Calculated properties

- diamond-cubic Ge, (001)-plane biaxial strain: -1.5%: PBE average DOS within approximately ±0.2 eV of the Fermi level 0.024 states/eV per atom, strain energy 3.979 meV/atom, average of the two in-plane principal stresses (tension taken as positive) -1.829 GPa
- rock salt MgO: PBEsol bulk modulus B 158 GPa [lab value: bulk modulus = 167 GPa (300 K)]
- rock salt YSe: LDA C<sub>44</sub> 16.30 GPa, polycrystalline Poisson's ratio ν (Hill average) 0.318, polycrystalline longitudinal sound velocity 4.849 km s⁻¹, transverse acoustic velocity v<sub>T</sub> in polycrystalline form 2.507 km s⁻¹, elastic-constant Debye temperature T<sub>D</sub> 296.1 K
- InAl<sub>2</sub>PAs<sub>2</sub> (I-4m2), (001)-plane biaxial strain: -0.75%: GFN1-xTB (tight binding) V/N 23 Å³/atom
- CaSn (Cmcm): PBEsol crystal density 4.493 g/cm^3, average distance from each atom to its closest neighbor 3.062 angstrom, a-axis lattice constant 4.738 angstrom, cell length b 11.45 angstrom, lattice constant c 4.327 angstrom, average Sn-site bond length (2 nearest neighbors) 2.912 angstrom [lab value: a = 4.81, b = 11.54, c = 4.35 Å (base-centered orthorhombic Cmcm, single crystal, single-crystal X-ray diffraction, on the paper's own axes)]
- NaCl-type SrSe: PET-OMAD-S (machine-learned potential) G<sub>VRH</sub> 26.73 GPa, E<sub>VRH</sub> 65.72 GPa, C<sub>11</sub> 98.90 GPa, C<sub>12</sub> 11.26 GPa, C<sub>44</sub> 18.98 GPa, polycrystalline Poisson's ratio ν (Hill average) 0.229
- 3R-CaSi<sub>2</sub>: PBEsol a-axis lattice constant 3.810 angstrom, lattice constant c 15.67 angstrom, crystal density 2.435 g/cm^3, average distance from each atom to its closest neighbor 2.622 angstrom, shortest bond length from Si to its first coordination sphere 2.404 angstrom, longest center-to-vertex distance in the Si coordination polyhedron 2.404 angstrom [lab value: a = 3.825, c = 15.882 Å (3-layer polytype, powder X-ray diffraction); CaSi2 (C12, R-3m): density = 2.5 g/cm³]
- hexagonal ZnTe (P6<sub>3</sub>mc): PBEsol a-axis lattice constant 4.281 angstrom, lattice constant c 7.046 angstrom, crystal density 5.732 g/cm^3, average distance from each atom to its closest neighbor 2.627 angstrom, minimum nearest-neighbour distance for Zn 2.627 angstrom [lab value: a = 4.27, c = 6.99 Å (diffraction); ZnTe (cubic, F-43m): density = 5.636 g/cm³ (single crystal, 298 K)]
- RbO3Br (R3m): LDA calculated band gap E<sub>g</sub> 3.3 eV
- ZB GaAs, (111)-plane biaxial strain: -1.5%: PBEsol minimum optical phonon frequency ω<sub>min</sub> at the Γ point (imaginary modes negative) 271.8 cm⁻¹, mean κ<sub>lat</sub> (T = 300 K) 37.86 W/m·K, phonon thermal conductivity κ<sub>ph</sub> in the plane normal to c at 300 K 37.71 W/m·K, κ<sub>L</sub> along the c axis at 300 K 38.14 W/m·K, direction-averaged lattice contribution to the thermal conductivity at 300 K with every element isotopically pure 38.75 W/m·K [lab value: unstrained GaAs (F-43m): thermal conductivity = 46 W/(m K) (typical value), thermal conductivity = 0.48 W/(cm K) (rounded guide value), thermal conductivity = 0.46 W/(cm K) (300 K)]
- B2NP (Cm): PET-OMat-S+D3(BJ) (machine-learned potential) (remark: without LO-TO splitting) ω<sub>max</sub>(Γ) 1071 cm⁻¹
- ordered Mg<sub>0.5</sub>Zn<sub>0.5</sub>O (R3m): LDA V/N 12 Å³/atom
- rock salt MgS (Fm-3m), under an applied pressure of 10 GPa: r2SCAN+D3(BJ) calculated minimum direct band gap 5.721 eV
- ordered Cd<sub>0.5</sub>Zn<sub>0.5</sub>S (P-4m2), lattice parameters set to CdZnSe<sub>2</sub> values: PBEsol directionally averaged hole effective mass (harmonic mean) 0.271 m_0
- wurtzite CdS (P63mc): PBE+D3(BJ) V/N 26 Å³/atom [lab value: volume = 25.12 Å³/atom (diffraction)]
- MgZnAl4O8 (F-43m): AM05 calculated band gap E<sub>g</sub> 4.5 eV
- CsInSe2 (I4/mcm): LDA ΔH<sub>f</sub> -0.9 eV/atom
- GaAl<sub>2</sub>PSb<sub>2</sub> (Cm): PET-OMAD-S (machine-learned potential) ΔH<sub>f</sub> -0.2 eV/atom
- Hf<sub>2</sub>Ge (hafnium germanide) (I4/mcm), (001)-plane biaxial strain: +1.2%: PBE strain energy 4.990 meV/atom, average of the two in-plane principal stresses (tension taken as positive) 3.349 GPa
- Mg<sub>3</sub>NF<sub>3</sub> (Pm-3m), (111)-plane biaxial strain: +1.2%: PBEsol strain energy 2.087 meV/atom, average of the two in-plane principal stresses (tension taken as positive) 3.022 GPa
- rock salt BaS (Fm-3m), (001)-plane biaxial strain: +1%, cell clamped out of plane: PBE+D3 calculated minimum direct band gap 2.491 eV [lab value: unstrained BaS (NaCl type, Fm-3m): smallest direct gap = 3.94 eV (single crystal, 2 K, direct gap at X point)]
- ordered LiZnAs<sub>0.5</sub>P<sub>0.5</sub> (P-4m2), SL with (m, n) = (2, 2): LDA V/N 15 Å³/atom
- δ-HAlO<sub>2</sub> (Pmn2<sub>1</sub>), (001)-plane biaxial strain: +3%: PBE (remark: doubtful) directionally averaged hole effective mass (harmonic mean) 1.850 m_0
- zinc blende ZnS, uniaxial [111] strain of -1.6%: PET-OMAD-S (machine-learned potential) V/N 19 Å³/atom [lab value: unstrained ZnS (F-43m): volume = 20.51 Å³/atom (diffraction)]